Fe3Si (Fm-3m) | DFT-PBEsol | DOS within ~0.2 eV of EF: 0.828 states/eV per atom | mean Fermi speed: 2.273 10⁵ m/s | near-EF spin polarization: 3.57 % | largest on-site spin moment: 2.464 μ_B [observed: ordered moment = 2.4 μB (for Fe)]